Simulation summary

| crystal | symmetry | system | method | calculated band gap [eV] | experiment |
|---|---|---|---|---|---|
| Mn₅Ga₆ (001) surface | Immm, orthorhombic | 5.9 Å film | HSE12 | 0.00 | - |
| V₃Ru₂ (110) surface | P4/mmm, tetragonal | 4.2 Å film | vdW-DF3-opt1 | 0.00 | - |
| Cr3N2 | - | (0001) film, about 7 Å thick | HSE | 0.00 | - |
| Ta₅Ru (110) surface | P4/mmm, tetragonal | 9.1 Å film | HSEsol+SOC | 0.00 | - |
| IrPS₃Se | C2/m, monoclinic | - | HISS+SOC | 3.02 | - |
| Sc₄Cu₃AgO₈ | R-3m, rhombohedral | - | HSE | 3.59 | - |
| MgIr₂In | Fm-3m, cubic | - | HISS | 0.00 | - |
| In4Sn | P4/nbm | (101) surface, 9.2 Å film | GGA-PBEsol | 0.00 | - |
| AuSn4Sb | C2/c | (001) surface, 11.8 Å film | r2SCAN-L | 0.00 | - |
| Y₂CuAl₃ (11-20) surface | P3m1, trigonal | 4.4 Å film | GGA-PBEsol | 0.00 | - |
| ordered AlAs₀.₄Sb₀.₆ | Cm, monoclinic | - | CAM-B3LYP | 4.70 | - |
| PbSb2O6 | P-31m | - | optB88-vdW | 1.60 | band gap 3.54 eV (powder, UV-vis diffuse reflectance) |
| Ba3Sr3Ca | P63/m | - | HISS | 0.00 | - |
| LaPdCuSn₂ (100) surface | P4/nmm, tetragonal | 9.0 Å film | HSE | 0.00 | - |
| Fe4Pt3Pd2 | C2/m | (001) surface, 7.7 Å film | r²SCAN | 0.00 | - |
| V₃WRu₂ (010) surface | Cmmm, orthorhombic | 12.7 Å film | LDA | 0.00 | - |